Calculated properties

With r2SCAN meta-GGA, we obtain for zinc-blende GaAs in F-43m a high-frequency relative permittivity of 11.63, a minimum optical phonon frequency at q = 0 of 265 cm-1, a highest Γ-point phonon frequency including LO–TO splitting of 287 cm-1 and a dielectric factor 1/ε∞ − 1/ε0 in the Fröhlich coupling of 0.0124. When GaAs (F-43m) is measured, the electronic permittivity is 10.7 (far-infrared ellipsometry).

With r2SCAN meta-GGA, we obtain for LiNbTe₂ in P6₃/mmc, hexagonal a mean atomic volume of 23.0 Å3/atom.

With DFT-LDA, we obtain for C54 RuAl₂ an absorption length at 30.4 nm (TDDFT) of 36.6 nm, an absorption length at 58.4 nm (TDDFT) of 20.1 nm, a reflectance at a wavelength of 30.4 nm from time-dependent density functional theory of 0.45 % and a reflectance at a wavelength of 58.4 nm from time-dependent density functional theory of 12.5 %.

With r2SCAN meta-GGA, we obtain for SrCaRh₂Si₄ in Amm2, orthorhombic a mean atomic volume of 18.9 Å3/atom.

With r²SCAN+rVV10, we obtain for Sc₄N₂S₃ in C2/m, monoclinic an electron density-of-states effective mass of 2.78 m₀, an electron effective mass in the lightest direction of 0.50 m₀, an electron effective mass in the heaviest direction of 15.46 m₀, a vertical energy gap from the conduction band edge to the next band up of 1.21 eV, a valence-band DOS effective mass of 1.12 m₀ and a lowest hole effective mass in any crystal direction of 0.32 m₀.

With r²SCAN, for the best-conducting or the mean polarisation, we obtain for MgGa₃Ge in P4/nmm, tetragonal a ħω_p of the lowest plasmon (most conductive polarisation or polarisation average) of 14.50 eV.

Calculations on Nb2Ga7C in R-3m (wavelength: 532, thickness: 10) with DFT (PBEsol) yield a C* of 4, a solar absorptance of a flat surface of 20 %, a visible light transmittance of a film 10 nm thick of 10 %, a width of the energy window where the principal components of Re ε differ in sign of 0.00 eV and a polarised reflectance contrast ΔR at 532 nm of 5 points.

Calculations on calcium dioxide in C2/c, monoclinic with r2SCAN meta-GGA yield a theoretical density of 3.15 g/cm^3, a decomposition energy ΔEd (compound minus competing phases) of -2 meV atom⁻¹ and an atomization energy per atom of 4.75 eV/atom. When CaO2 (I4/mmm) is measured, the density is 3.23 g/cm³.

Calculations on NaTe in P63/mmc with r²SCAN+rVV10 yield a formation energy per atom of -0.82 eV/atom. Experiment gives NaTe (phase not stated) a formation enthalpy of -173.3 kJ/mol.

With vdW-DF-cx, we obtain for TmOBr in R3̄m, rhombohedral a mean atomic volume of 19.9 Å3/atom.

Calculations on YAsTe₄ in P4mm, tetragonal with r²SCAN+D4 yield a mean atomic volume of 29.0 Å3/atom.

With r²SCAN+rVV10, we obtain for SrIr₂BP in I4mm, tetragonal a formation energy per atom of -0.78 eV/atom.

With r2SCAN meta-GGA, we obtain for CaMg₂Ag₂Ge₃ in P4̄m2, tetragonal a formation energy per atom of -0.30 eV/atom.

Calculations on Mg₂Zn₂Nb₂O₉ in P3̄c1, trigonal (without spin polarization) with r²SCAN+rVV10 yield a formation energy per atom of -2.65 eV/atom.

Calculations on CuAsTe₂ in P6₃mc, hexagonal with DFT (PBE) yield a theoretical density of 6.21 g/cm^3, a decomposition energy ΔEd (compound minus competing phases) of 55 meV atom⁻¹ and an atomization energy per atom of 2.81 eV/atom.

With the Bethe-Salpeter equation (on r²SCAN's bands), we obtain for HgF·H₂O in Cmmm, orthorhombic a BSE-calculated electron–hole binding energy of the lowest-lying spin-singlet exciton of 1.048 eV, an E(first bright exciton) − E(S1) of 0.000 meV, an energy difference ΔE between the first non-dark singlet state and the lowest singlet state of 0.000 meV, a total oscillator strength density of the lowest-lying bright exciton of 4.83 per nm³, a lowest bright exciton oscillator strength for optimally polarised light of 14.5 per nm³ and an exciton singlet–triplet splitting of 695.3 meV.